DFT results

crystal  symmetry  case  functional  result  measured
hexagonal gallium monotelluride  -  -  DFT-HSE06  computed largest E_g near the Fermi energy 0.891 eV; computed E_gap (HOMO-LUMO) 0.891 eV  GaTe (P63/mmc): smallest direct gap 1.45 eV (film, optical transmission)
rhombohedral CdAlSbTe  R3m  P_Te, 1-in-7 replacement  r2SCAN+D3(BJ)-ATM  computed largest E_g near the Fermi energy 1.596 eV; computed E_gap (HOMO-LUMO) 0.000 eV  -
reidite (zirconium(IV) silicate)  -  B_Si, 1-in-10 replacement  DFT-HSE06  computed largest E_g near the Fermi energy 4.789 eV; computed E_gap (HOMO-LUMO) 0.624 eV; net spin magnetisation per cell 1 μB; maximum local spin moment 0.194 μB  undoped ZrSiO4 (phase not stated): band gap 6.5 eV (approximate)
pyrochlore indium digermanate  -  Mn_Ge, 1-in-8 replacement  PBE0  computed largest E_g near the Fermi energy 3.934 eV; computed E_gap (HOMO-LUMO) 3.934 eV; net spin magnetisation per cell 3 μB; maximum local spin moment 2.764 μB  undoped In2Ge2O7 (C2/m): band gap 4.43 eV